Simulation summary

formula & space group & case & functional & remark & result & experiment \\
\hline
Pt₂KP₂ & I4/mmm & - & BEEF-vdW & - & density of electronic states g(E) within roughly 0.2 eV on either side of the Fermi level 0.442 states/eV per atom & - \\
GaAl₃O₄ & P1 & - & DFT-PBEsol & - & average ε∞ 4.277; directionally averaged long-wavelength refractive index 2.068 & - \\
TlAsF₆ & R-3 & - & DFT-PBEsol & doubtful: two programs disagree under PBEsol & calculated minimum vertical band gap 4.872 eV & - \\
SrLi₄P₂ & R-3m & - & DFT-PBEsol & without LO-TO splitting & maximum zone-center phonon frequency (no LO-TO splitting) 457 cm⁻¹ & - \\
Y2S2Se & Immm & - & DFT-r2SCAN & - & me* 0.47 m₀ & - \\
W₄Zn₃CdO₁₆ & P2 & - & DFT-PBEsol & - & atomic volume 11.3 A^3/atom & - \\
Ti2RhPtGa2 & P-6m2 & - & LDA (VWN) & - & density of electronic states g(E) within roughly 0.2 eV on either side of the Fermi level 0.613 states/eV per atom & - \\
FePt3B2 & Fmm2 & on the lattice of FeNi3B2 & optB88-vdW & - & net spin moment 0.11 μB per atom & - \\
B33 AlZr & - & - & DFT-HSE06 & - & calculated bandgap energy 0.00 eV & band gap = 0 eV (metallic, no gap) \\
Rh₃TiZr₂ & P4/mmm & - & PET-OMat-S (machine-learned potential) & - & elastic stiffness c44 36.56 GPa; Poisson's ratio (Voigt–Reuss–Hill average) 0.411; isotropic aggregate VP 4.848 km/s; transverse elastic wave velocity in the polycrystal 1.882 km/s; Debye temperature from elastic constants 247.8 K & - \\
Sn₂Ge₃S₂Te₃ & Cm & -0.5% uniaxial strain parallel to [100] & AM05 & - & calculated minimum vertical band gap 0.478 eV & - \\
TiRuPtAl & P4mm & - & DFT-PBEsol & - & ΔEf -0.88 eV per atom & - \\
CaCu₂SiS₃Se & Cm & - & r2SCAN+SOC & - & atomic volume 20.4 A^3/atom & - \\
CoMoNb₂ & P4/mmm & - & SevenNet-l3i5 (machine-learned potential) & - & wavenumber of the lowest-lying optical phonon at the Brillouin zone centre (negative if imaginary) 51.90 cm⁻¹ & - \\
TiAl3 & P4/mmm & - & PBEsol+DMFT & - & largest screened d-shell local moment in the paramagnetic phase 0.293 Bohr magnetons; largest instantaneous d-electron local moment 1.677 Bohr magnetons; effective mass enhancement 1.185 & - \\
Hg₆S₂Te₃Se & P1 & - & DFT-HSE06 & - & atomic volume 31.0 A^3/atom & - \\
PdCu & P3m1 & same cell size and shape as RhPd & HSEsol+SOC & - & density of electronic states g(E) within roughly 0.2 eV on either side of the Fermi level 0.409 states/eV per atom; average band velocity magnitude at EF 7.521 10⁵ m/s & - \\
1T-TiTe₂ & P-3m1 & - & GW (G₀W₀@PBEsol) & - & density of electronic states g(E) within roughly 0.2 eV on either side of the Fermi level 0.350 states/eV per atom; average band velocity magnitude at EF 4.128 10⁵ m/s & - \\
Li₂CS₃ & P2₁/m & - & rVV10 & - & ΔEf -0.62 eV per atom & - \\
Mg₂SrK₂S₄ & C2/m & - & MACE-MPA-0 (machine-learned potential) & - & atomic volume 28.0 A^3/atom & - \\
AlCoRu & Cmcm & -0.8% isotropic strain within the (001) plane & DFT-HSE06 & - & calculated bandgap energy 0.00 eV & - \\
Bi₂ScSbS₆ & P1 & - & DFT-r2SCAN & - & wavenumber of the lowest-lying optical phonon at the Brillouin zone centre (negative if imaginary) 36.62 cm⁻¹; average ε∞ 8.996; directionally averaged long-wavelength refractive index 2.999 & - \\
Ba4Ge2SeS7 & P1 & - & MACE-MPA-0+D3(BJ) (machine-learned potential) & - & atomic volume 27.6 A^3/atom & - \\
LiAg₉ & P4/mmm & same cell size and shape as Ag₉Cu & GFN1-xTB (tight binding) & without LO-TO splitting & maximum zone-center phonon frequency (no LO-TO splitting) 220 cm⁻¹ & - \\
Cd4SrO5 & I4/m & - & DFT-r2SCAN & - & wavenumber of the lowest-lying optical phonon at the Brillouin zone centre (negative if imaginary) 109.1 cm⁻¹; average ε∞ 5.257; directionally averaged long-wavelength refractive index 2.293 & - \\
hexagonal La₂O₃ & P-3m1 & - & BEEF-vdW & - & atomic volume 16.8 A^3/atom & La2O3 (Ia-3): volume = 18.62 Å³/atom (diffraction) \\
B2 RuAl & Pm-3m & - & DFT-PBEsol & - & atomic volume 13.2 A^3/atom & volume = 13.39 Å³/atom (diffraction) \\
β-cristobalite SiO2 & I-42d & +3% biaxial strain in the (110) plane & DFT-HSE06 & without LO-TO splitting & maximum zone-center phonon frequency (no LO-TO splitting) 1167 cm⁻¹ & unstrained SiO2 (P42/mnm): highest zone-centre phonon = 966.2 cm⁻¹ (Raman) \\
Ga5NAs4 & I-4 & - & HISS & - & atomic volume 19.5 A^3/atom & - \\
TiHfSe₂Te₂ & P2/m & -2% uniaxial strain parallel to [010] & HSE06+D3(BJ) & - & calculated bandgap energy 0.00 eV & - \\
AlAgTi & P6₃/mmc & - & DFT-r2SCAN & - & wavenumber of the lowest-lying optical phonon at the Brillouin zone centre (negative if imaginary) 82.43 cm⁻¹ & - \\
AgCs₃Br₄ & Pm-3m & - & DFT-r2SCAN & - & atomic volume 43.4 A^3/atom & - \\